PET-OMat-S (machine-learned potential) run on YVO4 [P4/nbm] finished: volume = 12.1 Å³/atom; vs measured: YVO4 (I41/amd): volume 13.28 Å³/atom (diffraction)
HSE03 run on W2MoGeC4 [P3m1], +1% biaxial strain parallel to (11-20) finished: volume = 12.6 Å³/atom
r2SCAN meta-GGA run on MoSi [Pm-3m] finished: volume = 13.9 Å³/atom
DFT (PBEsol) run on MgRhAgGa [F-43m] finished: volume = 15.0 Å³/atom
DFT (PBEsol) run on La2Zn3Cd [P-6m2] finished: volume = 22.5 Å³/atom
HSE06 hybrid DFT run on NbMoSiGe [Pmm2] finished: volume = 15.8 Å³/atom
SCAN run on CaSrSeTe [R3m] finished: volume = 31.6 Å³/atom
HSE06 hybrid DFT run on Ag2HgGeSe2Te2 [Fmm2] finished: volume = 29.6 Å³/atom
r2SCAN meta-GGA run on Rb3NaI8 [Cm] finished: volume = 49.2 Å³/atom
PET-OMat-S (machine-learned potential) run on 2H-AgAlO2 finished: volume = 11.4 Å³/atom; vs measured: volume 11.09 Å³/atom (diffraction)
r2SCAN meta-GGA run on PdTe2 [Pnnm] finished: volume = 25.9 Å³/atom; vs measured: PdTe2 (P-3m1): volume 23.90 Å³/atom (113 K, diffraction)
HISS run on ScCu5 [F-43m] finished: volume = 13.7 Å³/atom